* anatase-type SnO₂: hybrid DFT (HSE06) magnetization M 0.0 μ_B/atom
* ordered SiSe₁.₂S₀.₈ in I-4, No. 82, gap: HSE06, wavelength: 193, period: 100, width: 30, height: 150: Meep, on r²SCAN with the gap of HSE06 wire-grid polarizer extinction ratio at 193 nm 39.4 dB, wire-grid polarizer transmittance at 193 nm 26 %
* IrMo₆Si in Pm-3, No. 200, (221) slab: DFT-PBEsol workfunction 4.3 eV
* ScAsS in P3m1, No. 156, (0001) slab: DFT-PBEsol γ_surf 0.1 J m⁻²
* Fe₂Li₄TeO₈ in Pbam, No. 55: r²SCAN+U cell volume per atom 10 Å³ per atom
* Re₂Mg₂Ba₄KH₁₅ in P-3m1, No. 164, temperature: 300: Boltzmann equation in PET-MAD, on a structure that the potential relaxed and DFT didn't relative weight of the Wigner coherence term in κ_lat at 300 K (BTE with an ML interatomic potential) 7.40 %, Γ_4ph/Γ_total of heat-carrying modes (300 K, BTE, ML potential) 10.2 %, Λ_50 at 300 K (phonon BTE, MLIP) 20.6 nm, lattice thermal conductivity κ_a at 300 K (Boltzmann transport, ML potential) 2.71 W/mK, lattice contribution to the thermal conductivity along b at 300 K (Boltzmann transport, ML interatomic potential) 2.71 W/mK, lattice contribution to the c-axis thermal conductivity at 300 K from Boltzmann transport theory with a machine learning potential (MLP) 1.82 W/mK
* Ta₂ZrMg₅N₈ in P-1, No. 2: DFT (r2SCAN) enthalpy of formation -1.4 eV/atom
* SnSe in P-43m, No. 215, spin polarisation off: DFT (r2SCAN) cell volume per atom 28 Å³ per atom; vs measured: SnSe (Fm-3m): volume 27.27 Å³/atom (diffraction)
* orthorhombic RhLaO₃: r²SCAN with the gap of HSE06, with independent particles 193 nm k value of the film 1.18, n_film(193 nm) 2.39
* Bi₆FeMn₅ in R-3, No. 148: DFT (r2SCAN) magnetization M 1.9 μ_B/atom
* Al₂MgTe₄ in P-3m1, No. 164, temperature: 300: Boltzmann equation in PET-OMAD, on a structure that the potential relaxed and DFT didn't average lattice thermal conductivity at 300 K from the Boltzmann transport equation with a machine-learned potential 4.10 W/mK, largest principal value of the lattice thermal conductivity tensor at 300 K (machine learning interatomic potential, phonon BTE) 5.87 W/mK, lattice contribution to the thermal conductivity at 300 K, minimized over direction (Boltzmann equation, ML interatomic potential) 0.57 W/mK, κ_ph anisotropy ratio (max/min, 300 K, MLFF + BTE) 10.26, κ_L,avg (300 K, isotopically pure, BTE, MLIP) 4.22 W/mK, average phonon linewidth as a percentage of frequency at 300 K from a BTE calculation with a machine learning potential (MLP) 1.71 %
* SnAl₂MgAs₄ in I-4, No. 82, wavelength: 670, thickness: 2500, diameter: 30, bias: 5, gap: HSE06, bands: semilocal: HSE06, with r²SCAN's spin-orbit correction calculated photodiode band gap 1.42 eV
* Rb₂TeO₃ in P-3, No. 147: DFT (r2SCAN) crystallographic density D_x 4.18 g/cm^3, E_compound − E_competing phases -108 meV per atom, crystal binding energy relative to isolated atoms 3.66 eV/atom
* K₂P₂TeO₈ in P4bm, No. 100, gap: G0W0: the Bethe-Salpeter equation (on r²SCAN's bands) S_1 exciton binding energy (BSE) 1.665 eV, splitting between the lowest singlet and the lowest bright exciton 364 meV, energy of the first non-dark singlet exciton relative to the lowest singlet 364 meV, exciton singlet–triplet splitting 503.8 meV
* Mg2Ti3WN6 in R3m: DFT (r2SCAN) enthalpy of formation -1.5 eV/atom
* AlZnAsS in R3m, No. 160: DFT (r2SCAN) enthalpy of formation -0.8 eV/atom
* NaLiZn4In2Te8 in Pm: AMSET (on r²SCAN's bands) photodiode electron mobility μ_n 269.7 cm²/(V s), mobility μ_p of holes in the photodiode material 31.0 cm²/(V s)
* V₂O₅ in P2₁/c, No. 14: r²SCANh enthalpy of formation -2.5 eV/atom; vs measured: V2O5 (Pmmn): formation enthalpy -373 kcal/mol (298 K)
* Cu2InBS4 in I-4: hybrid DFT (HSE06) cell volume per atom 18 Å³ per atom
* VZn₂N₃ in Cmc2₁, No. 36: a thermal average over PBEsol's bands (fitted to HSE06's) electron conductivity effective mass (HSE06) 0.822 mₑ
* Mo₂TaSi₆ in I4/mmm, No. 139, (105) slab: DFT (r2SCAN) γ_surf 2.3 J m⁻²
* BeZnO₂ in I-42d, No. 122, temperature: 300: Boltzmann equation in r²SCAN κ_l,avg at T = 300 K (r²SCAN) 26.7 W/mK, 300 K lattice thermal conductivity (LTC) in the lowest-κ direction from r2SCAN Boltzmann transport calculations 23.47 W/mK, ratio of largest to smallest principal lattice thermal conductivity at 300 K from the phonon Boltzmann equation at the r²SCAN level 1.20, mean fractional phonon linewidth at T = 300 K from r²SCAN Boltzmann transport calculations 0.89 %, relative coherence contribution to the lattice thermal conductivity at 300 K (BTE, r2SCAN) 1.14 %
* BiSr₄O₃ in R-3m, No. 166: r²SCAN+rVV10 cell volume per atom 21 Å³ per atom
* SmRhS3 in Pnma: HSE06+D3 cell volume per atom 18 Å³ per atom
* Sr3Zr2Ti(BO3)6 in P-1: DFT (r2SCAN) magnetization M 0.0 μ_B/atom
* Al₄BeTe₇ in C2, No. 5: DFT (r2SCAN) crystallographic density D_x 4.56 g/cm^3, E_compound − E_competing phases 8 meV per atom, crystal binding energy relative to isolated atoms 3.38 eV/atom
* pyrite-type MgSe₂: DFT (r2SCAN) shear modulus G 34 GPa, Young's modulus of elasticity 84 GPa
* K₅CuO₄ in Cc, No. 9: r²SCAN+U enthalpy of formation -1.2 eV/atom
* Be₄GeTe₅ in P3m1, No. 156: r²SCAN+rVV10 bulk elastic modulus 55 GPa
* AgPdLi₂ in Fm-3m, No. 225: DFT (r2SCAN) crystallographic density D_x 6.76 g/cm^3, E_compound − E_competing phases -3 meV per atom, crystal binding energy relative to isolated atoms 2.82 eV/atom, density of states at the Fermi energy 0.25 per eV per atom
* rhombohedral AlLaO₃ in R-3c, No. 167: an optimally tuned hybrid with spin-orbit coupling calculated band-gap energy 6.1 eV; vs measured: band gap 5.6 eV (perovskite)
* Be₂LaB₃O₈ in Cc, No. 9: r²SCAN+rVV10 shear modulus G 124 GPa, Young's modulus of elasticity 306 GPa